Computed values

LuCuSrSe3 (space group Cmcm); HSE06; computed electronic band gap: 1.87 eV
CsAuC2 (space group C2/m); r²SCAN; computed electronic band gap: 2.05 eV
Mn4GaAl (space group Cmmm), (100) surface, 3.9 Å film; HSE06; computed electronic band gap: 0.00 eV
Ni4Au2Sn7 (space group C2/m); vdW-DF3-opt1; computed electronic band gap: 0.00 eV
vanadia (V2O5) (space group P2_1/c), freestanding sheet, 2L; HSE06+D3(BJ); computed electronic band gap: 3.97 eV [experiment: bulk V2O5 (Pmmn): band gap = 2.34 eV]
Sr2AuIn3(010) surface (space group Cm), slab thickness = 7.3 Å; HSE06; computed electronic band gap: 0.00 eV
BaSrPd2P2 (space group P-3m1); r2SCAN+SOC; computed electronic band gap: 0.00 eV
NiAs-type magnesium selenide(10-10) surface (space group P6_3/mmc), slab thickness = 10.0 Å; HSE06; computed electronic band gap: 2.97 eV [experiment: bulk MgSe (zinc blende, F-43m): band gap = 4.05 eV (300 K)]
Hf2VC3 (space group P-3m1), (10-10) surface, 8.2 Å film; PBEsol+DMFT; computed electronic band gap: 0.00 eV
Sr2TeBr2(11-20) surface (space group P-3m1), slab thickness = 4.7 Å; HSE06; computed electronic band gap: 3.87 eV
Pd2In(110) surface (space group C2/m), slab thickness = 3.7 Å; BLYP; computed electronic band gap: 0.00 eV
Ta4NbIr5 (space group P4/mmm); HSE06; computed electronic band gap: 0.00 eV
calcium hexafluorotitanate (CaTiF6) (space group Fm-3m), (001) surface, slab thickness = 8.2 Å; r2SCAN+D3(BJ); computed electronic band gap: 5.37 eV
Cs3Rb2I5, film, in (100) orientation,, approximately 8 Å thick, {211} in cubic notation; r²SCAN; computed electronic band gap: 3.39 eV
HfCuGe2(100) surface (space group P4/nmm), slab thickness = 3.8 Å; HSE06; computed electronic band gap: 0.00 eV [experiment: bulk HfCuGe2 (P4/nmm): band gap = 0 eV (a metal, no gap)]
Ra2LaOsO6 (space group Fm-3m), (110) surface, 9.1 Å film; GGA-PBEsol (remark: not the ground state; doubtful); computed electronic band gap: 0.00 eV
BaTiV2O8 (space group P-3m1), (10-10) surface, 4.8 Å film; GW (G0W0@r2SCAN); computed electronic band gap: 2.01 eV
Li2HgHF6(100) surface (space group C2/m), slab thickness = 5.6 Å; HSE03+SOC; computed electronic band gap: 0.00 eV
Ca2La2Pd2CuAg (space group Cm); HISS; computed electronic band gap: 0.00 eV
CaPtAl, film, in (100) orientation,, thickness ~7 Å, Ga replacing the outermost Al atoms; HSE06; computed electronic band gap: 0.00 eV
Fe2CoNi3 (space group P-3m1), (11-20) surface, 3.7 Å film; HSE06; computed electronic band gap: 0.00 eV
LaY5As6 (space group C2/m); r²SCAN; computed electronic band gap: 0.00 eV
RbNa2Au3BiSb (space group R3m); HSE12; computed electronic band gap: 0.82 eV
BaRh2Sb(10-10) surface (space group R-3m), slab thickness = 7.8 Å; r²SCAN; computed electronic band gap: 0.00 eV